Q: What does DFT-LDA give for MnRu2Al [I4/mmm] (-2% biaxial strain in the (001) plane)?
A: The electronic DOS in a window of about ±0.4 eV centered on the Fermi energy is 0.505 states/eV per atom and the maximum site-projected spin moment is 2.314 μB.

Task: estimate the optB88-vdW result for trigonal W$_3$NbS$_7$Se [#156] (+1% biaxial strain in the (0001) plane) (remark: doubtful).
Answer: electronic DOS in a window of about ±0.4 eV centered on the Fermi energy 0.194 states/eV per atom

Task: estimate the GGA-PBEsol result for monoclinic WTi$_3$O$_8$ (tungsten titanium oxide) [#8] (-2.4% biaxial strain in the (001) plane) (remark: doubtful: the cell's symmetry or starting geometry may have kept it from a lower structure).
Answer: electronic DOS in a window of about ±0.4 eV centered on the Fermi energy 0.318 states/eV per atom, ΔE vs. the undeformed cell 29.51 meV atom⁻¹ and average of the two in-plane principal stresses (tension taken as positive) 0.507 GPa

Q: What does DFT-LDA give for hexagonal HfZr$_3$N$_4$ (hafnium zirconium nitride) [#187]?
A: The electronic DOS in a window of about ±0.4 eV centered on the Fermi energy is 0.263 states/eV per atom.

Q: What does GGA-PBE give for monoclinic Nb-Sn-Bi compound NbSnBi [#9]?
A: The electronic DOS in a window of about ±0.4 eV centered on the Fermi energy is 0.461 states/eV per atom.

Task: estimate the rev-vdW-DF2 result for tetragonal ZrTi$_3$Se$_8$ (zirconium titanium selenide) [#115].
Answer: electronic DOS in a window of about ±0.4 eV centered on the Fermi energy 0.430 states/eV per atom

Task: estimate the GGA-PBEsol result for orthorhombic Ti-Mo-Al compound Ti$_3$MoAl$_8$ [#44] (-1% uniaxial strain along [100]).
Answer: electronic DOS in a window of about ±0.4 eV centered on the Fermi energy 0.559 states/eV per atom, ΔE vs. the undeformed cell 0.551 meV atom⁻¹ and uniaxial tensile stress (negative in compression) -1.089 GPa

Q: What does GGA-PBE give for orthorhombic HfWV$_2$O$_8$ (hafnium tungsten vanadium oxide) [#65] (spins alternating (001) planes) (remark: doubtful)?
A: The electronic DOS in a window of about ±0.4 eV centered on the Fermi energy is 0.672 states/eV per atom.

Q: What does GGA-PBE give for Y3Pt2Ga9 [Immm] (+1% biaxial strain in the (100) plane, other dimensions held)?
A: The electronic DOS in a window of about ±0.4 eV centered on the Fermi energy is 0.341 states/eV per atom, the ΔE vs. the undeformed cell is 2.054 meV atom⁻¹ and the average of the two in-plane principal stresses (tension taken as positive) is 1.959 GPa.

Task: estimate the GGA-PBEsol result for hexagonal Sc-Mn-Sn compound ScMn$_6$Sn$_6$ [#191].
Answer: electronic DOS in a window of about ±0.4 eV centered on the Fermi energy 0.583 states/eV per atom, spin polarization near E$_F$ -13.24 % and maximum site-projected spin moment 2.259 μB
As measured, ScMn6Sn6 (P6/mmm) has an ordered moment of 2.15 μB (for Mn, roughly, at 2 K, by neutron diffraction).

Q: What does GGA-PBEsol give for Cd3Al2O6 [R3m] (on the lattice of Cd3Ga2O6) (remark: doubtful)?
A: The electronic DOS in a window of about ±0.4 eV centered on the Fermi energy is 0.041 states/eV per atom.

Q: What does GGA-PBEsol give for orthorhombic Ir-Pt-Cu-Al compound IrPtCu$_9$Al [#44] (-4.5% biaxial strain in the (001) plane)?
A: The electronic DOS in a window of about ±0.4 eV centered on the Fermi energy is 0.394 states/eV per atom.

Task: estimate the GGA-PBE result for orthorhombic Mn$_4$O$_5$ (manganese oxide) [#63] (remark: not the ground state).
Answer: electronic DOS in a window of about ±0.4 eV centered on the Fermi energy 0.437 states/eV per atom, spin polarization near E$_F$ 59.27 % and maximum site-projected spin moment 4.011 μB

Task: estimate the GGA-PBE result for orthorhombic nickel arsenide (NiAs) [#36].
Answer: electronic DOS in a window of about ±0.4 eV centered on the Fermi energy 0.540 states/eV per atom

Q: What does LAK give for cubic gallium antimonide (GaSb) [#205]?
A: The electronic DOS in a window of about ±0.4 eV centered on the Fermi energy is 0.100 states/eV per atom.

Q: What does SCAN give for monoclinic Ta$_6$CN$_5$ [#10]?
A: The electronic DOS in a window of about ±0.4 eV centered on the Fermi energy is 0.352 states/eV per atom.